DFT results

## SrMg2Te3 (strontium magnesium telluride) [Pnma]
r2SCAN+rVV10 results
bulk modulus: 30 GPa

## W3O8(SO4) [P21], (100) facet
HSE06, as a correction to r2SCAN+rVV10 results
ionisation energy by HSE06: 10.19 eV
electron affinity by HSE06 at the most stable face: 7.32 eV

## ZrW2O8 (zirconium tungsten oxide) [P-1]
r2SCAN+rVV10 results
bulk modulus: 78 GPa
observed: ZrW2O8 (alpha, cubic, P213): bulk modulus 75.5 GPa (single crystal, 300 K, pulse-echo ultrasound)

## Zn15PbSn8Si8P32 [P-4]
r2SCANh results
net moment: 0.00 μB per atom

## Pb7Bi3Te8 (lead bismuth telluride) [P-3m1]
r2SCAN results
calculated band gap: 0.00 eV

## Y2HfO5 (yttrium hafnium oxide) [P-1], (-112) facet, against: GaAs
r2SCAN results
semilocal ionisation energy: 6.32 eV
semilocal electron affinity: 1.62 eV

## Co4(HPO2Cl)(H2PO2)3Cl4·4H2O [P1]
r2SCAN+U+rVV10 results
bulk modulus: 17 GPa

## YTa26C27 [Fm-3m]
r2SCAN results
volume: 11.2 Å³ per atom